We ran SevenNet-0 (machine-learned potential) on hexagonal Mn₃Ga(0001) (space group P6₃/mmc) (thickness t = 4.0 Å) and found that its γ_surf is 1.71 J m-2.
When the (11-20) surface of Ga2Al2As3Sb (space group R3m) (10.2 Å film) is calculated with GGA-PBEsol, the average nearest-neighbor distance is 2.466 angstrom, the film thickness measured between the outermost atomic centers is 9.238 angstrom and the separation of the closest pair of atoms is 2.423 angstrom.
We ran MACE-MPA-0 (machine-learned potential) on WC-type niobium(III) nitride (space group P6̄m2) and found that its compression modulus is 408 GPa. In experiments on NbN (hexagonal epsilon-NbN, P63/mmc), the bulk modulus is 360 GPa (powder, synchrotron XRD in diamond-anvil cell).
We ran GGA-PBEsol on the (101) facet of tetragonal cadmium indium selenide (CdIn₂Se₄) (space group I4̄2m) (thickness t = 10.4 Å) and found that its IP is 5.71 eV.